Calculated properties

Formula & Symmetry & System & Theory & Remark & Result & experiment \\
\hline
orthorhombic BaSi2 & Pnma & - & HSEsol & - & theoretical widest gap in the density of states around EF 1.147 eV; theoretical electronic gap between occupied and empty levels 1.147 eV & band gap = 1.3 eV \\
Hf5Sb2Sn & I4/mcm & - & r2SCAN & - & enthalpy of formation -0.51 eV per atom & - \\
Al2C3V5 & R-3m & neutral C-site vacancy (site 1 of 2), 40-site supercell & v2-sregTM & - & DOS near EF (about ±0.4 eV) 0.556 states/eV per atom & - \\
Ba3LaSn2O9 & P-3m1 & In substituting for Sn, 1 in 4 & r2SCAN & - & ΔE_sub 2.50 eV & - \\
Al8CoLa2 & Cmmm & - & PBEsol & - & DOS near EF (about ±0.4 eV) 0.361 states/eV per atom & - \\
AgCo2Ir & R-3m & - & PBEsol & - & a-axis lattice constant 2.655 Å; c-axis length 51.33 Å; mass density 13.29 g/cm^3; average distance from each atom to its closest neighbor 2.507 Å; minimum distance between any two atoms 2.394 Å & - \\
BaCs2S4Th & P2/m & neutral S on the Th site, 32-site supercell & HSE06 & - & theoretical widest gap in the density of states around EF 1.693 eV; theoretical electronic gap between occupied and empty levels 1.693 eV & - \\
As4Hf2Ni2Pd2V & Pm & substitutional Zn impurity at the Pd site (10-fold site), 1 out of 6 & r2SCAN & - & a-axis lattice constant 6.385 Å; b-axis lattice constant 3.845 Å; c-axis length 7.321 Å; average nearest-neighbor distance at the 10-coordinate dopant site 2.817 Å; relative variation of the volume per atom 0.424 % & - \\
Ag2La4MgZn & C2/m & - & HSE06 & - & theoretical band gap Eg 0.00 eV & - \\
CHfNTa(11-20) surface & P3m1 & slab thickness = 9.3 Å & EV93 & - & theoretical band gap Eg 0.00 eV & - \\
Au2BaSe4Si & I222 & - & r2SCAN-L & doubtful: it includes the strain energy of another functional's geometry & enthalpy of formation -0.82 eV per atom & - \\
As2AuCs4Cu & C2/m & neutral Au-site vacancy, 32-site supercell & r2SCAN & - & average nearest-neighbor outward relaxation at the defect site -0.034 Å; largest host-atom relaxation distance 0.418 Å & - \\
Ga3Mg2Pd2 & - & thin film exposing the (001) face, thickness ≈ 12 Å, indices referred to the ordered cell, In substituted for the outermost Ga & r2SCAN & - & electron work function 4.00 eV & - \\
GeI2 & P-3m1 & sheet, 2 layers & r2SCAN+rVV10 & - & ionization energy 5.97 eV & - \\
Rb4SSe & P4/mmm & (101) surface, 18.0 Å film & HISS & - & theoretical smallest valence-to-conduction band gap at the same k-point 2.875 eV & - \\
Heusler AlCo2Ta & - & - & HSE06 & - & DOS near EF (about ±0.2 eV) 0.144 states/eV per atom; near-EF spin polarization 90.55 %; largest single-site spin moment (m_max) 1.364 Bohr magnetons & ordered moment = 0.75 μB (for Co) \\
Al6As5Sb & P3m1 & substitutional Ti impurity at the Al site (site 6 of 6), 1 out of 24 & LDA & - & total magnetic moment per cell 1 Bohr magnetons; largest single-site spin moment (m_max) 0.996 Bohr magnetons & - \\
wurtzite BrLi(10-10) surface & - & slab thickness = 7.2 Å & PBEsol & - & theoretical smallest valence-to-conduction band gap at the same k-point 5.021 eV & bulk BrLi (rock salt, Fm-3m): band gap = 7.6 eV (mostly low-temperature values) \\
Cu2Sn3(0001) surface & P63/mmc & slab thickness = 12.6 Å & r2SCAN+rVV10 & doubtful: it includes the strain energy of another functional's geometry & surface energy γ 0.86 J/m^2 & - \\
TeZn & R-3m & two-dimensional structure, 2 ML & PBEsol+D3(BJ) & - & theoretical band gap Eg 0.82 eV & bulk TeZn (F-43m): band gap = 2.3 eV (300 K) \\
Ga2IrLa5(010) surface & Pbam & slab thickness = 12.1 Å & HSE12s & - & DOS near EF (about ±0.2 eV) 0.846 states/eV per atom & - \\
Ca2ClGe2Hf2O9 & P1 & intermediate pair configuration & HSE06 & doubtful: it includes the strain energy of another functional's geometry & E_int of the pair (< 0 for attraction) -3.297 eV & - \\
AgBHg2Se4 & I-4 & - & LDA & - & theoretical electronic gap between occupied and empty levels 0.000 eV & - \\
CHfTi2 & Cmmm & - & r2SCAN & - & a-axis lattice constant 4.616 Å; b-axis lattice constant 8.761 Å; c-axis length 3.088 Å & - \\
D019 InNi3 & - & substitutional Sn impurity at the Ni site, 1 out of 18 & LDA & doubtful & total magnetic moment per cell 0.000 Bohr magnetons & - \\
SSeW & P-6m2 & neutral S-site vacancy, pure-element reservoirs, 24-atom supercell & PET-OMat-S (machine-learned potential) & doubtful: it includes the strain energy of another functional's geometry & defect formation enthalpy ΔHf 3.21 eV & - \\
CdO(0001) surface & P63/mmc & slab thickness = 4.7 Å & PBEsol & - & electron affinity χ 4.85 eV & - \\
MnAuAg & I4mm & (100) surface, 5.0 Å film & HSEsol & - & electron work function 3.98 eV & - \\
MoTi5 & Cmmm & - & r2SCAN & - & DOS near EF (about ±0.4 eV) 1.271 states/eV per atom & - \\
Ce2MgNi2(100) surface & P4/mbm & slab thickness = 11.2 Å & PBEsol & - & net magnetic moment μ 0.16 μ_B/atom & - \\
ZrMo2SiC4 & P3m1 & (11-20) surface, 3.4 Å film & AM05 & - & electron work function 3.40 eV & - \\
SSeZr & P2/m & neutral S on the Se site, pure-element reservoirs, 24-atom supercell & SevenNet-l3i5 (machine-learned potential) & doubtful: it includes the strain energy of another functional's geometry & defect formation enthalpy ΔHf -0.33 eV & - \\